Within r2SCAN, tetragonal Cs2AsBr5 (space group I4mm) is found to have a unit-cell edge length a of 8.080 angstrom, a c lattice constant of 9.875 angstrom, a volumetric mass density of 3.813 g/cm3, a mean NN distance of 2.871 angstrom and an average distance between Cs and its 10 nearest neighbours of 3.833 angstrom.

Within PBEsol, cesium thallium chloride (Cs$_{2}$TlCl$_{3}$) (space group Immm, #71) (-0.75% biaxial strain parallel to (001)) (remark: without LO-TO splitting) is found to have a maximum zone-center phonon frequency (no LO-TO splitting) of 132 1/cm.

manganese zinc oxide (MnZn$_{3}$O$_{4}$) (space group P$\bar{4}$3m, #215) was studied in LDA, where its formation enthalpy equals -1.6 eV/atom.

Within r2SCAN, cadmium mercury zinc telluride (CdHgZn$_{2}$Te$_{4}$) (space group I$\bar{4}$, #82) (remark: without LO-TO splitting) is found to have a maximum zone-center phonon frequency (no LO-TO splitting) of 177 1/cm.

sodium magnesium mercury antimonide (NaMgHgSb) (space group F$\bar{4}$3m, #216) was studied in PBEsol, where its softest optical mode frequency at q = 0 (negative if unstable) equals 64.09 1/cm, its mean phonon thermal conductivity κ$_{ph}$ at a temperature of 300 K equals 0.685 W/(m K) and its isotropic average of the lattice thermal conductivity tensor at room temperature in the absence of isotopic disorder equals 0.687 W/(m K).

magnesium zinc oxide (MgZnO$_{2}$) (space group P4/mmm, #123) (10 GPa) was studied in LDA, where its theoretical minimum direct band gap equals 3.332 eV. Experimentally, MgZnO2 (alloy, P63mc) has a band gap of 4.5 eV (film).

Within PBEsol, the Y-Ta-Al compound YTa$_{3}$Al$_{8}$ (space group R3m, #160) is found to have an average DOS within approximately ±0.4 eV of the Fermi level of 0.478 states/eV per atom, a Hill shear modulus of 84.18 GPa, a Young's modulus (Voigt–Reuss–Hill average) of 206.9 GPa, a C11 of 243.4 GPa, a C12 of 74.85 GPa and a C13 of 78.11 GPa.

HfZrS$_{2}$Se$_{2}$ (space group Cm, #8) (+3% [010] uniaxial strain) was studied in optB88-vdW, where its theoretical minimum direct band gap equals 0.736 eV.

ICl (space group Cmcm) was studied in HSE06+D3, where its softest optical mode frequency at q = 0 (negative if unstable) equals 39.04 1/cm.

Pb$_{2}$SeTe (space group Pmm2, #25) (+2.4% [010] uniaxial strain) was studied in GFN1-xTB (tight binding), where its energy relative to the unstrained structure equals 11.99 meV per atom and its uniaxial stress σ (positive in tension) equals 5.481 GPa.

gallium aluminum nitride (GaAlN$_{2}$) (space group P4/nmm, #129) (shear strain of +4.5% between the [110] and [001] directions) was studied in PBEsol, where its softest optical mode frequency at q = 0 (negative if unstable) equals 155.3 1/cm, its mean phonon thermal conductivity κ$_{ph}$ at a temperature of 300 K equals 16.42 W/(m K), its lattice thermal conductivity perpendicular to the c axis at room temperature equals 18.69 W/(m K), its c-axis lattice thermal conductivity at room temperature equals 11.88 W/(m K) and its isotropic average of the lattice thermal conductivity tensor at room temperature in the absence of isotopic disorder equals 16.49 W/(m K).

Within r2SCAN+SOC, Ge2STe (space group I-42d) is found to have an average DOS within approximately ±0.2 eV of the Fermi level of 0.367 states/eV per atom.